B19 AuCd (Pmma): theory against experiment

Volume
- calculated, r2SCAN meta-GGA: 18.81 Å³/atom
- calculated, DFT (PBEsol): 18.19 Å³/atom
- calculated, DFT-LDA: 17.58 Å³/atom
- calculated, PET-OMAD-S (machine-learned potential): 18.16 Å³/atom
- calculated, PBEsol+D3(BJ): 17.53 Å³/atom
- calculated, PET-MAD-S 1.6 (machine-learned potential): 18.82 Å³/atom
- calculated, r2SCAN+SOC: 18.65 Å³/atom
- calculated, r2SCAN+rVV10: 18.43 Å³/atom
- calculated, HSE06 hybrid DFT: 18.93 Å³/atom
- calculated, PET-OMat-S (machine-learned potential): 19.42 Å³/atom
- calculated, HSE12: 18.88 Å³/atom
- calculated, DFT (PBE): 19.41 Å³/atom
- calculated, AM05: 18.36 Å³/atom
- expt.: 18.27 Å³/atom (diffraction)